When rhombohedral Ti2CO [R-3m, #166] (+2% biaxial strain in the (11-20) plane) is calculated with MACE-MPA-0 (machine-learned potential), the volume is 10 Å³/atom.
We ran PBEsol on Cd2SSe [R3m] and found that its density is 5.265 g/cm³, its mean distance to the nearest neighbour is 2.554 Å, its lattice constant a is 4.213 Å, its lattice constant c is 20.68 Å and its mean distance from the Cd site to its 4 nearest neighbours is 2.582 Å.
When orthorhombic NbW3S8 [Pmm2, #25] (+3.6% biaxial strain in the (010) plane) is calculated with LAK, the density of states within about 0.4 eV of the Fermi level is 0.195 states/eV per atom.
When unstrained TaCo3 (Pm-3m) is measured, the volume is 12.36 Å³/atom (diffraction). We ran PBEsol on L12 TaCo3 (+1.5% biaxial strain in the (110) plane) and found that its volume is 12 Å³/atom.
When rhombohedral ScCdInO4 [R3m, #160] (at 7.5 GPa) is calculated with LDA, the calculated band gap is 1.4 eV.
We ran GFN1-xTB (tight binding) on a 2D sheet of copper monoiodide (remark: without LO-TO splitting) and found that its top optical phonon is 185 cm-1.
We ran PET-OMat-S (machine-learned potential) on rhombohedral GdYBi2 [R-3m, #166] (remark: without LO-TO splitting) and found that its top optical phonon is 146 cm-1.
When monoclinic RuCoNi [C2/m, #12] is calculated with r2SCAN, the shortest distance from Ru to its first shell of neighbours is 2.551 Å and the longest distance from Ru to its first shell of neighbours is 2.669 Å.
When cubic Mg2HfZrO6 [Fm-3m, #225] is calculated with SevenNet-0 (machine-learned potential), the lowest optical phonon at the zone centre (negative if imaginary) is -281.4 cm⁻¹.
Experiment gives ZrSSe (alloy, P-3m1) a band gap of 1.32 eV (optical absorption). When trigonal ZrSSe [P3m1, #156] is calculated with PBE, the calculated band gap is 0.4 eV.
In the lab, TiC (B1 (NaCl), Fm-3m) at ambient pressure shows a = 4.328 Å (MC_x). In the lab, TiC (fcc, Fm-3m) at ambient pressure shows a density of 4.93 g/cm³. When rock-salt TiC [Fm-3m] (at 4 GPa) is calculated with PBEsol, the lattice constant a is 4.274 Å, the density is 5.095 g/cm³, the mean distance to the nearest neighbour is 2.137 Å, the shortest distance from C to its first shell of neighbours is 2.137 Å, the longest distance from C to its first shell of neighbours is 2.137 Å and the change in volume is -1.451 %.
We ran SCAN on tetragonal ordered PbS0.5Se0.5 [P4/mmm, #123] (+1.2% biaxial strain in the (001) plane) and found that its energy relative to the unstrained cell is 3.171 meV/atom and its mean in-plane stress, positive in tension is 1.613 GPa.
In experiments on NaF (Fm-3m), the volume is 12.49 Å³/atom (341 K, diffraction). We ran SCAN on B1 sodium fluoride and found that its volume is 12 Å³/atom.
We ran LDA on LiBeAs [P4/nmm] (+2% uniaxial strain along [100]) and found that its lowest optical phonon at the zone centre (negative if imaginary) is 113.5 cm⁻¹.
When Co3NiSi4 [R3] (-2% biaxial strain in the (11-20) plane) is calculated with PET-OMAD-S (machine-learned potential), the energy relative to the unstrained cell is 11.33 meV/atom and the mean in-plane stress, positive in tension is -8.736 GPa.
When rhombohedral Li3Fe3PdO8 [R-3m, #166] is calculated with LDA+U, the largest spin moment on one atom is 4.223 μB.
When Sc2InGaO6 [R3] (-2.25% uniaxial strain along [11-20], other dimensions held) is calculated with MACE-MPA-0 (machine-learned potential), the energy relative to the unstrained cell is 5.518 meV/atom and the uniaxial stress, positive in tension is -6.667 GPa.
We ran PBEsol on rhombohedral RuNi [R-3m, #166] and found that its resistivity times mean free path, ρλ (in the basal plane) is 4.444 10⁻¹⁶ Ω m² and its resistivity times mean free path, ρλ (along c) is 4.996 10⁻¹⁶ Ω m².
We ran LDA on aleksite (PbBi2S2Te2) and found that its shear modulus (Hill average) is 27.38 GPa, its Young's modulus (Hill average) is 68.98 GPa, its elastic constant C11 is 95.19 GPa, its elastic constant C12 is 26.46 GPa, its elastic constant C13 is 34.04 GPa and its elastic constant C33 is 58.97 GPa.
When monoclinic SnSi5C6 [Cm, #8] is calculated with PBE, the volume is 11 Å³/atom.
When trigonal PbZnI4 [P3m1, #156] (on the lattice of PbCdI4) is calculated with optB88-vdW+U, the mean electron mass is 0.54 m_e.
We ran PBEsol on cubic Laves phase YIr2 (-0.5% biaxial strain in the (001) plane) and found that its density is 15.02 g/cm³, its mean distance to the nearest neighbour is 2.789 Å, its shortest distance from Y to its first shell of neighbours is 3.094 Å, its longest distance from Y to its first shell of neighbours is 3.240 Å and its strain normal to the (001) plane is 0.531 %.
We ran MACE-MPA-0 (machine-learned potential) on Si2GeSn [P-4m2] (-3% uniaxial strain along [001], other dimensions held) and found that its lowest optical phonon at the zone centre (negative if imaginary) is 85.86 cm⁻¹.
Experimentally, MnWO4 (P2/c) has an ordered moment of 4.42 μB (for Mn). We ran LDA on hübnerite (manganese tungsten oxide) (spins ferromagnetic) and found that its largest spin moment on one atom is 4.164 μB.